{"compound": "tetragonal YC2", "system": "-1% biaxial strain in the (001) plane", "method": "DFT-HSE06", "near-Fermi-level density of states (DOS, window half-width ≈ 0.2 eV) [states/eV per atom]": 0.221, "avg. Fermi velocity vF [10⁵ m/s]": 10.64, "strain energy Es [meV per atom]": 2.375, "mean biaxial stress (tension positive) [GPa]": -2.770}
{"compound": "orthorhombic BaCdO2", "space_group": "Pnma, #62", "method": "DFT-r2SCAN", "static relative permittivity": 17.5}
{"compound": "MnIrRhSn", "space_group": "Pmmm", "method": "DFT-r2SCAN", "remark": "not the ground state", "net spin moment [μ_B/atom]": 1.19}
{"compound": "orthorhombic NiTe2", "space_group": "Pnnm, #58", "method": "DFT-PBEsol", "calculated Eg [eV]": 0.00, "measured": "NiTe2 (P-3m1): band gap = 0 eV (a metal, no gap)"}
{"compound": "monoclinic Cd2Si2As3N", "space_group": "C2, #5", "method": "DFT-r2SCAN", "V/N [Å3/atom]": 20.3}
{"compound": "MoAlSi", "space_group": "P3212", "system": "on the lattice of TaAlSi", "method": "DFT-r2SCAN", "mean nearest-neighbor separation [Å]": 2.643, "average Mo-site bond length (12 nearest neighbors) [Å]": 2.834}
{"compound": "tetragonal ordered ZnTe0.5Se0.5", "space_group": "P-4m2, #115", "method": "DFT (LDA)", "V/N [Å3/atom]": 24.5}
{"compound": "rhombohedral ordered Sn0.6Si0.3Ge0.1", "space_group": "R3m, #160", "system": "+1% uniaxial strain along [11-20]", "method": "DFT-HSE06", "strain energy Es [meV per atom]": 1.032, "σ_uniaxial (tensile > 0) [GPa]": 1.113}
{"compound": "trigonal TiTa2CN2", "space_group": "P3m1, #156", "method": "DFT-r2SCAN", "net spin moment [μ_B/atom]": 0.11}
{"compound": "NbWMo2Si8", "space_group": "Pmmm", "method": "optPBE-vdW", "V/N [Å3/atom]": 14.1}
{"compound": "KBaSF", "space_group": "P4/nmm", "method": "PET-MAD-S 1.6 (machine-learned potential)", "C44 [GPa]": 15.18, "Poisson's ratio νH in the Hill approximation": 0.295, "vL (polycrystal) [km s⁻¹]": 3.931, "transverse wave speed cT in a polycrystalline solid [km s⁻¹]": 2.121, "Debye temperature (elastic) [K]": 238.8}
{"compound": "trigonal NiAl", "space_group": "P3m1, #156", "method": "WC", "V/N [Å3/atom]": 12.5, "measured": "NiAl (Pm-3m): volume = 11.96 Å³/atom (diffraction)"}